When the (110) surface of WMoGeSi3 in P4mm (6.8 Å film) is calculated with PW91 (remark: doubtful: it includes the strain energy of another functional's geometry), the surface formation energy is 2.05 J/m2.
We ran DFT-r2SCAN on PdNiGeSi in Pmm2 and found that its D(E) averaged from about 0.2 eV below to about 0.2 eV above EF is 0.275 states/eV per atom and its avg. Fermi velocity vF is 6.583 10⁵ m/s.
When trigonal BeMgO2(11-20) surface in P3m1 (thickness t = 4.5 Å) is calculated with DFT-PBE, the IP is 5.44 eV.
When orthorhombic GaSc2N3(100) surface in Cmc2_1 (thickness t = 16.1 Å) is calculated with DFT-HSE06, the IP is 3.40 eV.
We ran SCAN on monoclinic YNbO4 (yttrium orthoniobate) in P2/c and found that its CBM effective mass is 2.00 m₀.
We ran DFT-PBE on beta-trisilicon tetranitride and found that its lattice constant a is 7.661 Å and its unit-cell edge length c is 2.926 Å. Experimentally, it has a = 7.602, c = 2.906 Å (150 K, diffraction).
We ran DFT-r2SCAN on the (110) surface of TlBi in F-43m (9.7 Å film) (remark: doubtful: the cells may differ in a second way, such as a distortion that only some of them made, so their differences needn't come from the stated change) and found that its mean nearest-neighbor separation is 2.971 Å.
We ran DFT-PBE on rhombohedral InHg(11-20) surface in R-3m (thickness t = 11.1 Å) and found that its mean nearest-neighbor separation is 3.087 Å, its separation of the film's two opposite outermost atomic planes is 9.593 Å and its shortest nearest-neighbor distance is 3.059 Å.
We ran PBE+D3(BJ) on a sheet of YCl3 in C2/m (2 layers) and found that its IP is 8.27 eV.
When a 2D form of 6H-cadmium diiodide in P3m1 (number of layers: 2) is calculated with PBEsol+D3, the calculated min. direct gap is 2.480 eV. In the lab, CdI2 (P63mc) shows a smallest direct gap of 3.8 eV (at an unstated temperature, by optical reflectivity, on a single crystal).
We ran DFT-PBEsol on a neutral B vacancy in tetragonal BSbO4 in I-4 (24-atom supercell, elemental reference states) (remark: doubtful: two programs disagree under PBEsol) and found that its defect formation enthalpy ΔHf is 10.36 eV.
When a Se-for-S substitution in cubic Cd3MgS4 in P-43m (1/16 substitution) is calculated with HSE06@PBE, the calculated largest energy gap near the Fermi level is 2.382 eV and the calculated highest occupied to lowest unoccupied eigenvalue gap is 2.382 eV.
When the (110) surface of orthorhombic tridymite (SiO2) in C2221 (13.2 Å film) is calculated with HSE06@PBE, the IP is 7.86 eV. When SiO2 (amorphous) is measured, the ionisation energy is 9.4 eV.
When a neutral Ga-on-Al antisite in rhombohedral AlGaP2 in R3m (28-atom supercell, elemental reference states) is calculated with DFT-r2SCAN, the defect formation enthalpy ΔHf is 0.14 eV.
We ran DFT-PBE on hexagonal FeLiN(11-20) surface in P6_3mc (thickness t = 8.8 Å) (remark: doubtful) and found that its work function is 3.52 eV.
We ran PBE+D3 on rhombohedral AlInO3(11-20) surface in R3c (thickness t = 10.3 Å) and found that its IP is 6.73 eV.
When orthorhombic Ta3CN2(010) surface in Amm2 (thickness t = 13.7 Å) is calculated with rev-vdW-DF2, the work function is 4.70 eV.
We ran DFT-PBE on a neutral Cu interstitial in Ga2AlP3 in P3m1 (24-atom cell) (remark: doubtful) and found that its net μ_spin per cell is 0.001 μB and its largest on-site spin moment is 0.000 μB.
When δ′-dititanium nitride(110) surface in I4_1/amd (thickness t = 5.9 Å) is calculated with DFT-PBE, the D(E) averaged from about 0.2 eV below to about 0.2 eV above EF is 1.033 states/eV per atom.
When hexagonal Zr3Hf(11-20) surface in P-6m2 (thickness t = 9.5 Å) is calculated with DFT-r2SCAN, the work function is 3.15 eV.
We ran DFT-PBE on C11b tungsten silicide(001) surface (thickness t = 11.8 Å) and found that its surface formation energy is 2.50 J/m2.
When the (100) surface plane of tetragonal LaCuOSe (lanthanum copper oxyselenide) in P4/nmm (thickness t = 8.0 Å) is calculated with LAK, the IP is 3.67 eV.
When a neutral Si vacancy in Si in I41/amd (under +1% of biaxial strain in the (001) plane, 32-atom cell, from the pure elements) is calculated with MACE-MPA-0 (machine-learned potential), the defect formation enthalpy ΔHf is 2.63 eV. When Si (Fd-3m) is measured, the vacancy formation energy is 4 eV (high-purity bulk, sealed in hydrogen atmosphere).
We ran DFT-r2SCAN on monoclinic Nb3Zr2Si2N3 in Cm and found that its D(E) averaged from about 0.4 eV below to about 0.4 eV above EF is 0.433 states/eV per atom.
We ran DFT-PBE on the (110) surface of LaOF in F-43m (4.1 Å film) and found that its mean nearest-neighbor separation is 2.295 Å, its separation of the film's two opposite outermost atomic planes is 2.587 Å and its shortest nearest-neighbor distance is 2.217 Å.
When monoclinic IrCo in C2/m is calculated with DFT-PBE, the net magnetization is 0.85 Bohr magnetons per atom.
We ran DFT-PBE on trigonal ZnCdO2(11-20) surface in P3m1 (thickness t = 6.9 Å) and found that its surface formation energy is 0.62 J/m2.
We ran DFT-PBE on a Pb-for-Sc substitution (site 2 of 2) in trigonal AlSc2Y3N6 in P3m1 (1/6 substitution) and found that its substitutional energy is 6.63 eV.
When monoclinic Sb4Se3TeS2 in Cm is calculated with DFT (LDA) (remark: doubtful: it includes the strain energy of another functional's geometry), the formation energy is -0.26 eV per atom.
When monoclinic NbWGeSi3 in Pm is calculated with DFT-PBEsol, the crystallographic density Dx is 8.400 g/cc, the mean nearest-neighbor separation is 2.635 Å, the lattice constant a is 6.511 Å, the b-axis lattice constant is 3.254 Å, the unit-cell edge length c is 8.094 Å and the lattice parameter β (conventional cell) is 90.00 deg.
When trigonal GaAlN2 in P3m1 is calculated with DFT-PBEsol, the calculated largest energy gap near the Fermi level is 2.712 eV and the calculated highest occupied to lowest unoccupied eigenvalue gap is 2.712 eV.
When cubic SnSi7 in P-43m is calculated with MACE-MPA-0 (machine-learned potential), the V/N is 22.2 Å3/atom.